First-principles data

AM05 run on FeNi2 (space group Cmmm) finished: V/N = 10.6 A^3/atom
MACE-MPA-0+D3(BJ) (machine-learned potential) run on tetragonal CsPbClBr₂ (space group P4/mmm) finished: E_form = -1.61 eV per atom
DFT (PBE) run on InLiO (space group P4222), at 6 GPa finished: density of states N(E) averaged over approximately EF ± 0.4 eV = 0.311 states/eV per atom
EAM (force field) run on Au (space group Fm-3m), +1.6% uniaxial strain along [001] finished: V/N = 16.9 A^3/atom; vs expt.: unstrained Au (Fm-3m): volume 16.88 Å³/atom (293 K, diffraction)